When Mn2V2O7 (alpha, triclinic, P-1) is measured, the ordered moment is 5.19 μB (single crystal, for Mn, 4 K, single-crystal neutron diffraction refinement). Within LDA+U, monoclinic Mn₂V₂O₇ (manganese pyrovanadate) (space group C2/m) is found to have a largest single-site spin moment (m_max) of 4.399 Bohr magnetons.
The point defect N_O (site 1 of 2) in M-gadolinium niobate (doped with 12.5% nitrogen) was studied in GGA-PBE, where its largest single-site spin moment (m_max) equals 6.790 Bohr magnetons.
Within HSE03, trigonal FeAlGaF₉ (space group P3m1) is found to have a largest single-site spin moment (m_max) of 4.392 Bohr magnetons.
Experiment gives K2NiF4 (I4/mmm) an ordered moment of 2 μB (K2NiF4 type, for Ni). K2NiF4 (space group I4/mmm) was studied in r2SCAN meta-GGA, where its largest single-site spin moment (m_max) equals 1.723 Bohr magnetons.
Within GGA-PBE, the point defect Cu_Ca (6-fold site) in trigonal Ca₂AsCl (space group P3m1) (ε_biaxial = +1.5%, strain plane (0001) in the ordered-cell basis, doping level 1/18) is found to have a largest single-site spin moment (m_max) of 0.158 Bohr magnetons.
cubic BaSrSbVO₆ (space group F4̄3m) was studied in PBE+U, where its largest single-site spin moment (m_max) equals 1.937 Bohr magnetons.
The point defect v_Ti (q = 0) (site 2 of 3) in monoclinic ZrTi₃O₈ (space group Pm) (supercell of 24 atoms) was studied in r2SCAN meta-GGA (remark: doubtful: differences from other cells or methods may come from unequal k-meshes, smearings or other settings), where its largest single-site spin moment (m_max) equals 0.651 Bohr magnetons.
An atomically thin sheet of VSe₂ (vanadium diselenide) was studied in WC (remark: doubtful), where its largest single-site spin moment (m_max) equals 0.533 Bohr magnetons.